First-principles data

According to RS-DDH, S (P3221) (+0.5% uniaxial strain along [0001]) has a calculated smallest direct gap of 3.877 eV.
According to evGW0@r²SCAN, SiGe5N8 (Pm) (+5.4% shear strain between [001] and [010]) has a calculated smallest direct gap of 4.793 eV.
At the HSE06 level, WSr3O6 (C2/m, No. 12) (+2% (010) biaxial strain) shows a calculated smallest direct gap of 4.591 eV, a hole mass (harmonic mean over directions) of 2.264 m_e, an energy relative to the unstrained cell of 7.277 meV/atom and a mean in-plane stress, positive in tension of 3.946 GPa.
According to GGA-PBEsol, WBi2O6 (Aea2, No. 41) (-4.5% (001) biaxial strain) has a calculated smallest direct gap of 1.787 eV.
According to rev-vdW-DF2, Bi2SrO4 (R-3m, No. 166) has a calculated smallest direct gap of 2.716 eV.
At the BLYP level, GeHfO3 (Pm-3m, No. 221) (at p = 6 GPa) shows a calculated smallest direct gap of 1.952 eV.
According to r²SCAN, MgPbSn4Se6 (C2/m, No. 12) has a calculated smallest direct gap of 0.601 eV.
In experiments on unstrained SrCuSF (P4/nmm), the band gap is 3.1 eV. At the HSE06 level, SrCuSF (P4/nmm) (-2.4% uniaxial strain along [001]) shows a calculated smallest direct gap of 2.903 eV, a median energy of the optical transitions of 7.732 eV, an energy relative to the unstrained cell of 2.315 meV/atom and a uniaxial stress, positive in tension of -1.580 GPa.
According to GGA-PBEsol, ZnHg2Cd3Te6 (Cm, No. 8) (+3% (001) biaxial strain) (remark: doubtful: the gap is so narrow that the bands may be crossed or inverted) has a calculated smallest direct gap of 0.102 eV.
At the r²SCAN level, Cd2GeSiN4 (I-4, No. 82) shows a calculated smallest direct gap of 2.054 eV.
According to r²SCAN+D3(BJ), C10H8BrN3O2 (P2_1/m, No. 11) has a calculated smallest direct gap of 2.561 eV.
According to TM, AgTaO3 (C2/m) has a calculated smallest direct gap of 1.965 eV.
At the LDA level, delta-AlK3F6 (+2% (001) biaxial strain) shows a calculated smallest direct gap of 5.877 eV.
At the HSE06 level, Sn2LiCl5 (P1, No. 1) shows a calculated smallest direct gap of 3.543 eV.
According to HSE06, Cd6S2SeTe3 (Cm, No. 8) (+2% (001) biaxial strain) has a calculated smallest direct gap of 1.260 eV.
As measured, RuSi0.5Ge0.5 (alloy, P213) has a band gap of 0.2 eV (electrical transport). At the HISS level, Ru2SiGe (P21) shows a calculated smallest direct gap of 1.035 eV.